DFT results

We ran DFT-r2SCAN on GePdSc (space group P-62m) and found that its superconducting temperature at other mu star (0.10) is 3.7 K and its superconducting temperature at other mu star (0.16) is 1.7 K.
When AgF3Ni (space group Cmcm) is calculated with r²SCAN+U and HSE06, the static dielectric constant is 7.2.
We ran DFT-r2SCAN on AcOBr (space group P4/nmm) (remark: without LO-TO splitting) and found that its highest zone-center phonon frequency is 430 cm-1.
We ran r²SCAN+U on AgZnCrF6 (space group P-31c) (at 300 K) and found that its frequency below which heat is carried (50%) is 48 cm-1 and its frequency below which heat is carried (90%) is 204 cm-1.
When IrMnSiTi (space group F-43m) (at T = 600 K) is calculated with DFT-r2SCAN, the cubic forces at classical thermal displacements percent of harmonic is 15, the four phonon percent of heat carrying phonons scattering is 7 and the tunnelling percent of conductivity is 2.
We ran DFT-r2SCAN on Cu2VO5 (space group Pnnm) and found that its energy above hull is 53 meV/atom, its cohesive energy is 4.77 eV/atom and its density is 4.13 g/cm³.
When B2Be2CaFNaO6 (space group Cc) is calculated with DFT-HSE06, the electronic permittivity is 2.50, the refractive index is 1.58, the birefringence is 0.079, the reflectance below the gap is 0.051 and the electronic polarisability is 10.4 Å³ per formula unit.
When Ca7Mg2N6 (space group C2/m) is calculated with DFT-r2SCAN, the electronic permittivity is 5.68, the ionic permittivity is 14.5, the refractive index is 2.38, the birefringence is 0.168, the reflectance below the gap is 0.167 and the electronic polarisability is 35.4 Å³ per formula unit.
When AsGaSZn (space group R3m) is calculated with r²SCAN + SOC, the undoped Seebeck coefficient with scattering by density of states (900 K) is -750 μV/K.
When BaSrCaFeO6 (space group F-43m) is calculated with r²SCAN+U (remark: has imaginary modes; without LO-TO splitting), the highest zone-center phonon frequency is 709 cm-1.
We ran r²SCAN+U and HSE06 on CaF6NiSr (space group P-31c) and found that its static dielectric constant is 8.0.
We ran DFT-r2SCAN on Fe3Ge2V2 (space group R3m) and found that its volume is 12.3 Å³/atom.
We ran r²SCAN+U + SOC on 2H-AgCoO2 (space group P63/mmc) and found that its undoped Seebeck coefficient (900 K) is -635 μV/K.
We ran DFT-r2SCAN on Cu6Se8SnW (space group F-43m) and found that its electronic permittivity is 9.23, its ionic permittivity is 1.36, its refractive index is 3.04, its birefringence is 0.000, its reflectance below the gap is 0.255 and its electronic polarisability is 63.0 Å³ per formula unit.
When CaO12Pd2Sr7 (space group R32) (at T = 300 K) is calculated with DFT-r2SCAN, the lattice thermal conductivity within one 100 nm grain (a) is 2.7 W/(m K), the lattice thermal conductivity within one 100 nm grain (b) is 2.7 W/(m K) and the lattice thermal conductivity within one 100 nm grain (c) is 3.4 W/(m K).
When Ca2Hf3O8 (space group C2/m) (at T = 600 K) is calculated with DFT-r2SCAN, the lattice thermal conductivity (a) is 2.8 W/(m K), the lattice thermal conductivity (b) is 3.6 W/(m K) and the lattice thermal conductivity (c) is 4.4 W/(m K).
When Ga3Zn3Zr2 (space group Pmmm) is calculated with DFT-r2SCAN, the plasma energy is 5.4 eV, the root mean square Fermi speed is 0.86 ×10⁶ m/s, the coupling weighted logarithmic mean phonon energy is 18 meV, the coupling weighted root mean square phonon energy is 20 meV, the lambda times mean square phonon energy is 91 meV² and the phonon energy below which half of lambda lies is 18 meV.
We ran r²SCAN and r²SCAN+rVV10 on Cd2Se3Zn (space group Imm2) and found that its refractive indices for light polarised (along a) is 2.547, its refractive indices for light polarised (along b) is 2.558 and its refractive indices for light polarised (along c) is 2.556.
We ran r²SCAN+rVV10 on ordered Mg0.5Hg0.5Te (space group I-42d) and found that its energy above hull is 15 meV/atom, its cohesive energy is 2.47 eV/atom, its density is 5.86 g/cm³ and its formation energy with spin-orbit coupling is -0.583 eV/atom.
When Cu2RbSe4Ta (space group Ama2) is calculated with r²SCAN and r²SCAN+rVV10, the electronic permittivity is 5.45, the ionic permittivity is 2.32, the refractive index is 2.33, the birefringence is 0.222, the reflectance below the gap is 0.160 and the electronic polarisability is 29.6 Å³ per formula unit.
As measured, Mg3Bi2 (P-3m1) has a bulk modulus of 38.4 GPa (resonant ultrasound spectroscopy). We ran r²SCAN+rVV10 on alpha-Mg3Bi2 (space group P-3m1) and found that its highest mode slope is 5.7 cm-1/GPa, its highest mode Gruneisen parameter is 1.00, its least Gruneisen parameter of modes from 50 cm-1 is 1.0 and its bulk modulus is 42 GPa.
We ran HSE06 + SOC on holes in CrVO4-type InPO4 (space group Cmcm) and found that its Seebeck coefficient at 900 K (doping 1e+18 per cm³) is 732 μV/K, its Seebeck coefficient at 900 K (doping 1e+19 per cm³) is 534 μV/K, its Seebeck coefficient at 900 K (doping 1e+20 per cm³) is 340 μV/K and its Seebeck coefficient at 900 K (doping 1e+21 per cm³) is 174 μV/K.
We ran r²SCAN + SOC on holes in calcium magnesium nitride (CaMg2N2) (space group P-3m1) and found that its Seebeck coefficient at 600 K (doping 1e+18 per cm³) is 744 μV/K, its Seebeck coefficient at 600 K (doping 1e+19 per cm³) is 546 μV/K, its Seebeck coefficient at 600 K (doping 1e+20 per cm³) is 353 μV/K and its Seebeck coefficient at 600 K (doping 1e+21 per cm³) is 179 μV/K.
When electrons in OSb2Te2 (space group C2/m) is calculated with r²SCAN + SOC (remark: The undoped crystal's own electrons and holes change the coefficient by 10 μV/K or more up to 10¹⁹ per cm³ at 300 K, up to 10²⁰ at 600 K and up to 10²⁰ at 900 K, and the second set's often at heavier doping and lower temperature too. Those values hang on the gap, and on giving electrons and holes the same relaxation time. r2SCAN usually makes a gap too narrow. HSE06 gives these bands a gap of 0.35 eV), the Seebeck coefficient at 300 K (doping 1e+18 per cm³) is -248 μV/K, the Seebeck coefficient at 300 K (doping 1e+19 per cm³) is -306 μV/K, the Seebeck coefficient at 300 K (doping 1e+20 per cm³) is -130 μV/K and the Seebeck coefficient at 300 K (doping 1e+21 per cm³) is -12 μV/K.